crystal & space group & system & theory & remark & result & experimental value \\
\hline
LaPTe (010) & Pnma, #62 & 4.0 Å film & DFT-PBEsol & - & E_vac − E_CBM 4.16 eV & - \\
yttrium tungsten oxide (YWO4) & Cmmm, #65 & (010) facet, 6.9 Å film & DFT-r2SCAN & - & electronic density of states near the Fermi level (within about 0.2 eV) 0.647 states/eV per atom & - \\
SnMoSe3Te & Pm & sheet, 1 layer & DFT-HSE06 & - & calculated band-gap energy 0.00 eV & - \\
KLa2TaO6 & R3 & Mo substituting for Ta, 1 in 4 & DD-r²SCANH & doubtful & calculated maximum bandgap in the neighbourhood of the Fermi energy 2.767 eV & - \\
intermetallic CuInSn2 (110) & P4/mmm, #123 & 11.3 Å film & vdW-DF3-opt1 & - & electronic density of states near the Fermi level (within about 0.2 eV) 0.504 states/eV per atom & - \\
intermetallic Nb2Ir2In (100) & P4/mbm, #127 & 7.7 Å film & DFT (LDA) & - & calculated band-gap energy 0.00 eV & - \\
zirconium titanium selenide (ZrTi3Se8) & - & 2D sheet & vdW-DF3-opt2 & - & ionisation energy 5.61 eV & - \\
Ir2RhAl3 & P4/mmm & neutral Ir vacancy, 24-atom cell, from the pure elements & rev-vdW-DF2 & doubtful: it includes the strain energy of another functional's geometry & E_form 1.75 eV & - \\
InGa2AsSb2 & Cm & (010) surface, 4.3 Å film & DFT-r2SCAN & - & E_vac − E_CBM 3.77 eV & - \\
CsCl-type RuSi & Pm-3m, #221 & In atom occupying a Si lattice site (In_Si), 1 in 16 & DFT-PBEsol & - & electronic density of states near the Fermi level (within about 0.4 eV) 0.163 states/eV per atom & - \\
barium gallium germanide (BaGaGe) & P-6m2, #187 & - & HISS+SOC & - & volume per atom 27.5 Å3/atom & - \\
GaAl4As5 & I-4m2 & (100) surface, 8.0 Å film & DFT-HSE06 & - & calculated band-gap energy 1.77 eV & - \\
intermetallic WMo2Ru5 & Fmm2, #42 & neutral antisite Mo on the W sublattice (Mo_W), 32-atom cell, from the pure elements & DFT-r2SCAN & - & E_form 0.03 eV & - \\
Ta3MoAs3P (010) & Cm, #8 & 8.4 Å film & DFT-PBEsol & - & electronic density of states near the Fermi level (within about 0.2 eV) 0.630 states/eV per atom & - \\
ZrIrSb & P-42m & - & DFT-r2SCAN & - & C33 243.7 GPa; C44 60.37 GPa; Poisson's ratio νH in the Hill approximation 0.309; vL (polycrystal) 4.781 km/s; polycrystalline transverse sound velocity 2.515 km/s; elastic Debye temperature θD 300.3 K & ZrIrSb (F-43m): longitudinal speed of sound 4.479 km/s (polycrystal, 97% dense, 295 K, ultrasonic measurement), transverse speed of sound 2.486 km/s (polycrystal, 97% dense, 295 K, ultrasonic measurement), Debye temperature 297 K (polycrystal, 97% dense, from elastic constants, from ultrasonic sound speeds) \\
tin silicide (Sn2Si3) & Cm, #8 & - & DFT-HSE06 & doubtful: the average over energy may be far from the value at the Fermi level itself, and can even change the other way & electronic density of states near the Fermi level (within about 0.4 eV) 0.029 states/eV per atom & - \\